Computed values

1. tetragonal Mg₄PdIn (I422, no. 97): r2SCAN calculated band gap 0.00 eV
2. tetragonal Fe₂As (P4/nmm, no. 129): HSE06 calculated band gap 0.00 eV; vs experimental value: band gap = 0 eV (metallic, no gap)
3. monoclinic GeO₂ (P2₁/c, no. 14): DD-r²SCANH calculated band gap 7.84 eV; vs experimental value: GeO2 (rutile, P42/mnm): band gap = 4.68 eV (10 K, optical absorption)
4. trigonal NiTiAl₂ (P3m1, no. 156): HSE12+SOC calculated band gap 0.00 eV
5. rhombohedral In₂Al₂PAs₃ (R3m, no. 160): optB86b-vdW calculated band gap 0.66 eV
6. hexagonal LiCaAs (P6₃/mmc, no. 194), on the lattice of LiSrAs: GW (G0W0@HSE06) calculated band gap 2.10 eV
7. MgCd3S4 (C2/m), on the lattice of MgCd3Se4: OFR2 calculated band gap 1.03 eV
8. monoclinic Cd₄Se₂STe (Pm, no. 6): r2SCAN calculated band gap 0.74 eV
9. LiZnSbO4 (I-4): M06 calculated band gap 4.62 eV
10. tetragonal TaSb₂ (P4/nmm, no. 129), on the lattice of HfSb2: HISS calculated band gap 0.00 eV; vs experimental value: unstrained TaSb2 (C2/m): band gap = 0 eV (a metal, no gap)
11. cubic Mn₂FePb (F4̄3m, no. 216): HSE03 (remark: not the ground state) calculated band gap 0.00 eV
12. rock-salt ZnO (Fm-3m), +1.5% biaxial strain in the (110) plane, other dimensions held: PBEsol calculated band gap 0.73 eV; vs experimental value: unstrained ZnO (phase not stated): band gap = 3.4 eV (bulk, experimental value)
13. cubic Pb₂AlNbO₆ (Fm3̄m, no. 225): HSE06 calculated band gap 3.66 eV
14. trigonal ZnAl₂SnO₆ (P3̄m1, no. 164): PBE0 calculated band gap 1.27 eV
15. rhombohedral Nb₂N (R3̄m, no. 166): HSE06 calculated band gap 0.00 eV; vs experimental value: Nb2N (phase not stated): band gap = 0 eV (a metal, no gap)
16. orthorhombic MnS (Cmc2₁, no. 36): PBEsol+SOC calculated band gap 1.13 eV
17. tetragonal LaCuRhGe₂ (I4̄m2, no. 119): HSE06 calculated band gap 0.00 eV
18. trigonal Ga₃N₂As (P3m1, no. 156), +2% biaxial strain in the (10-10) plane, other dimensions held: r2SCAN calculated band gap 0.00 eV
19. chalcopyrite ZnSiP₂ (I4̄2d, no. 122): vdW-DF2 calculated band gap 1.70 eV; vs experimental value: band gap = 2.08 eV (300 K, pseudodirect, reflectance spectra)
20. CoSi (P21/c): HSE12s calculated band gap 0.00 eV
21. monoclinic Ti₃Zn₆Si₂Ge (C2/m, no. 12): HSE12+SOC calculated band gap 0.00 eV
22. trigonal In₂WO₆ (P3̄1m, no. 162): LAK calculated band gap 2.94 eV
23. cubic CaPbScIn (F4̄3m, no. 216): HSE06 calculated band gap 0.00 eV
24. MnPtBr6 (R-3): HISS calculated band gap 2.63 eV
25. alpha-Co (P6₃/mmc, no. 194): LDA calculated band gap 0.00 eV; vs experimental value: band gap = 0 eV (a metal, no gap)
26. H2InF5 (P1): HSE06+D3(BJ) calculated band gap 6.96 eV
27. MgZnO2 (P3m1), -1% biaxial strain in the (0001) plane: HSE06 calculated band gap 3.34 eV; vs experimental value: MgZnO2 (alloy, P63mc): band gap = 4.5 eV (film)
28. cubic Zr₆ZnAg (Pm3̄, no. 200): HSE06 calculated band gap 0.00 eV
29. hexagonal CsIF₂ (P6₃/mmc, no. 194): HSE06 calculated band gap 3.88 eV
30. trigonal HfSn₂SSe₅ (P3m1, no. 156): HSEsol calculated band gap 0.95 eV
31. rhombohedral Mg₂Zn₃O₅ (R3̄m, no. 166): mBJ calculated band gap 4.00 eV; vs experimental value: Zn0.6Mg0.4O (alloy, wurtzite, P63mc): optical gap = 4.35 eV (film, 298 K, approximate, excitonic absorption edge, barrier layers, optical transmittance)
32. rhombohedral AlCl₃ (R3̄, no. 148), at 3 GPa: HSE06+D3 calculated band gap 6.81 eV